Computed values

[PBEsol+DMFT] rhombohedral KRuO3 (R-3, no. 148), ε_biax = +3% in the (0001) plane: largest persistent d-electron local moment in the paramagnet = 0.391 μ_B, highest instantaneous on-site magnetic moment of the d electrons = 1.740 μ_B, QP mass enhancement = 1.366
[HISS] AsPO4 (I41/a), at 6 GPa: volume per atom = 9.5 Å3/atom [lab value: AsPO4 (Pnma) at ambient pressure: volume = 12.71 Å³/atom (diffraction)]
[optPBE-vdW] tetragonal KBe4As3 (P4/mmm, no. 123): hole conductivity effective mass (directional harmonic mean) = 0.278 mₑ
[r2SCAN] orthorhombic MgLaAlO4 (Aem2, no. 39): volume per atom = 13.1 Å3/atom
[HSE06] monoclinic HfZrW2C2N2 (C2/m, no. 12): enthalpy of formation = -0.52 eV per atom
[TASK] monoclinic C14H18Ag2Cl4N2 (C2/m, no. 12), ε_biax = +3% in the (001) plane (remark: doubtful): hole conductivity effective mass (directional harmonic mean) = 9.011 mₑ
[PBEsol] orthorhombic Sc3PtGaAl2SnGe (Ima2, no. 46): volume per atom = 18.1 Å3/atom
[r2SCAN+D3(BJ)] 3R-tantalum disulphide (R3m, no. 160), uniaxial [1-100] strain of -1%: ⟨ε⊥⟩ = 0.212 %